Simulation summary

formula; space group; system; measured; functional; result
Ba2OsC2; #164; -; -; PBE; formation energy 0.04 eV/atom
GeIBr; #59; -; -; r2SCAN+D4; mass per unit volume 4.53 g/cc
CdSbSe2I; #12; -; -; r2SCAN; net magnetization 0.00 Bohr magnetons per atom
LaSbO4; #15; temperature: 300; -; Boltzmann equation in PET-MAD, on a structure that the potential relaxed and DFT didn't; "average lattice thermal conductivity at 300 K from the Boltzmann transport equation with a machine-learned potential 5.45 W/m·K; κ_L along the highest-κ_L direction (BTE, MLIP, 300 K) 7.35 W/m·K; κ_L along the lowest-κ direction at 300 K (MLIP, BTE) 4.28 W/m·K; highest-to-lowest directional ratio of lattice thermal conductivity κ_l at 300 K obtained by solving the BTE with a machine learning potential (MLP) 1.72; average lattice thermal conductivity without isotope scattering at 300 K from the Boltzmann transport equation with a machine-learned interatomic potential 5.46 W/m·K; mode-averaged relative phonon linewidth ⟨Γ/ω⟩ (MLFF + BTE, 300 K) 2.0 %"
ThSc3PbBi3; #160; -; -; PBEsol; mean atomic volume 27.9 A^3/atom
BaTaO2N; #46; -; -; r2SCAN; mean atomic volume 14.0 A^3/atom
Ba2RhO4; #139; -; -; r2SCAN, from the optical spectrum; Drude plasma frequency 2.60 eV
Tl2Ba2O5; #62; -; -; r2SCAN; "electron density-of-states effective mass 1.79 mₑ; minimum directional electron effective mass 0.78 mₑ; m*_e along the heaviest axis 1.35 mₑ; CB to CB+1 separation ΔE at the CBM k-point 0.72 eV; DOS effective mass m_d* for holes 0.65 mₑ; minimum eigenvalue of the hole effective-mass tensor 0.53 mₑ"
Y2Ni2Ga7Ge; #107; -; -; r2SCAN; "solar absorptance α_s (flat surface) 37 %; localised surface plasmon Q factor (−ε_1/ε_2) for 633 nm light 0.00; reflectivity at 633 nm 59 %; luminous transmittance in daylight (10 nm film) 16 %; difference in reflectivity between polarization directions at a wavelength of 633 nm 10 points; average interband ε_2 from 800 to 2500 nm 41.2"
Cs2HF; #123; -; -; HSE06; theoretical smallest direct band-gap energy E_g,dir 4.67 eV
ZrAsS; Immm; -; -; r2SCAN; "mass per unit volume 5.67 g/cc; electronic density of states at the Fermi level N(E_F) 0.198 per eV per atom"
BaPbBr2F2; P4mm; -; -; r2SCAN+rVV10; mean atomic volume 23.3 A^3/atom
AgCrTiS4; #10; -; -; r2SCAN+rVV10; formation energy -1.06 eV/atom
NaTl6; #187; -; -; r2SCAN; net magnetization 0.00 Bohr magnetons per atom
γ-Na2MoO4; -; -; Na2MoO4 (Fd-3m): volume 13.50 Å³/atom (298 K, diffraction); r2SCAN; mean atomic volume 14.9 A^3/atom
SrIBr; #57; -; SrIBr (Pnma): optical gap 5.7 eV (78 K); r2SCAN+rVV10; theoretical E_gap 4.45 eV
LiTlSb; #216; -; -; r2SCAN; net magnetization 0.00 Bohr magnetons per atom
LiCa2Zn2P3; #194; -; -; a calculation of effective masses (r2SCAN on HSE06's structure, without spin-orbit coupling); "minimum eigenvalue of the hole effective-mass tensor 0.43 mₑ; hole effective mass in the heaviest direction 0.63 mₑ; vertical energy spacing from the valence band edge to the next band below 0.00 eV; minimum energy separation to the next conduction band for states near the CBM 0.00 eV; minimum VB1–VB2 splitting over states near the VBM 0.00 eV; direction-averaged effective mass of electrons or holes, whichever is heavier (r2SCAN) 0.48 mₑ"
Li2Mg4Hf9N14; P-3m1; -; -; r2SCAN+rVV10; "lowest plasma energy ħω_p over all polarisations 0.25 eV; solar absorptance α_s (flat surface) 64 %; localised surface plasmon Q factor (−ε_1/ε_2) for 633 nm light 0.00; reflectivity at 633 nm 52 %; luminous transmittance in daylight (10 nm film) 34 %; difference in reflectivity between polarization directions at a wavelength of 633 nm 13 points"
BaSrBi6; #225; -; -; r2SCAN+rVV10; net magnetization 0.00 Bohr magnetons per atom
CaI2; Pnnm; -; -; HSE06; theoretical smallest direct band-gap energy E_g,dir 4.54 eV
NaZn4P3; #166; -; -; rev-vdW-DF2; mean atomic volume 18.6 A^3/atom
BaC2O2N2; #148; -; -; HSE06; theoretical E_gap 6.03 eV
K2GeI4; #32; -; -; PBE; formation energy -0.99 eV/atom
B1 TlCl; -; -; TlCl (Pm-3m): formation enthalpy -204.1 kJ/mol (298 K); optB86b-vdW; formation energy -1.12 eV/atom
PbZrO3; Amm2; -; -; r2SCAN; "hole effective mass in the heaviest direction 1.02 mₑ; vertical energy spacing from the valence band edge to the next band below 0.85 eV; minimum energy separation to the next conduction band for states near the CBM 1.06 eV; minimum VB1–VB2 splitting over states near the VBM 0.75 eV"
PbTi(BO3)2; #148; -; -; HSE06; "theoretical smallest direct band-gap energy E_g,dir 4.16 eV; theoretical band gap in the presence of spin-orbit coupling 3.97 eV; mass per unit volume 5.40 g/cc; signed distance to the hull of all other phases (positive above) 15 meV atom⁻¹"
Ba6AgInN2; #187; -; -; r2SCAN; net magnetization 0.00 Bohr magnetons per atom
MgCdSn2P4; #82; -; -; r2SCAN with independent particles and r2SCAN's gap, where absorption reaches 1 per μm; absorption onset (α = 1 μm⁻¹) 1.42 eV
Ba2Cu3Ag; #25; -; -; r2SCAN; net magnetization 0.00 Bohr magnetons per atom
Cs2Cd6As5; #139; -; -; r2SCAN; "rms group velocity of electrons at the Fermi energy 2.90 10⁵ m/s; middle plasma frequency divided by the lowest 5.2"
ZnIn2Se4; #156; -; "ZnIn2Se4 (alloy, I-42m): smallest direct gap 1.82 eV; ZnIn2Se4 (defect chalcopyrite, I-4): density 5.44 g/cm³"; HSE06+D3; "theoretical smallest direct band-gap energy E_g,dir 0.83 eV; mass per unit volume 5.74 g/cc"